First-principles data

orthorhombic MnB<sub>4</sub> (Immm) (biaxially strained by -1.2% in the (100) plane) was studied in DFT (r2SCAN), where its volume equals 7.1 Å³/atom. Measurements on unstrained MnB4 (C2/m) find a volume of 7.33 Å³/atom (diffraction).
Within PET-MAD-S 1.6 (machine-learned potential), rhombohedral Al<sub>6</sub>GaP<sub>4</sub>As<sub>3</sub> (R3m) (biaxially strained by -1.6% in the (0001) plane) is found to have a volume of 21.0 Å³/atom.
Within hybrid DFT (HSE06), rhombohedral SrZnSSe (R3m) is found to have a volume of 22.9 Å³/atom.
Within hybrid DFT (HSE06), monoclinic ScMg<sub>5</sub> (Cm) (pressurized to 1 GPa) is found to have a volume of 22.8 Å³/atom.
Al4N2PSb (Amm2) was studied in WC, where its volume equals 16.2 Å³/atom.
Within hybrid DFT (HSE06), orthorhombic AlMo<sub>5</sub> (Cmmm) (biaxially strained by +0.75% in the (010) plane) is found to have a volume of 15.4 Å³/atom.
tetragonal MgCu<sub>2</sub>TiTe<sub>4</sub> (I-42m) was studied in DFT (r2SCAN), where its volume equals 28.7 Å³/atom.
Within rigid-ion Morse (force field), BaSiO3 (R-3m) (+0.75% biaxial strain in the (0001) plane) is found to have a volume of 12.5 Å³/atom.